Simulation summary

| Compound | Space group | Case | Method | Remark | ω_max(Γ) [cm-1] | experimental value |
|---|---|---|---|---|---|---|
| magnesium monoxide (MgO) | Fm-3m | under uniaxial strain of +1.5% in the [111] direction | DFT-r2SCAN | without LO-TO splitting | 397 | unstrained MgO (rocksalt, Fm-3m): highest zone-centre phonon = 396 cm⁻¹ (single crystal, 300 K, infrared spectroscopic ellipsometry) |